Computed values

Within rev-vdW-DF2, O2 Pb1 Pd1 (#74) is found to have a mean atomic volume of 15.3 Å3/atom. When it is measured, the volume is 15.05 Å³/atom (diffraction).
Al1 Be3 Pd2 Rh2 (#123) was studied in DFT (r2SCAN), where its mean atomic volume equals 11.5 Å3/atom.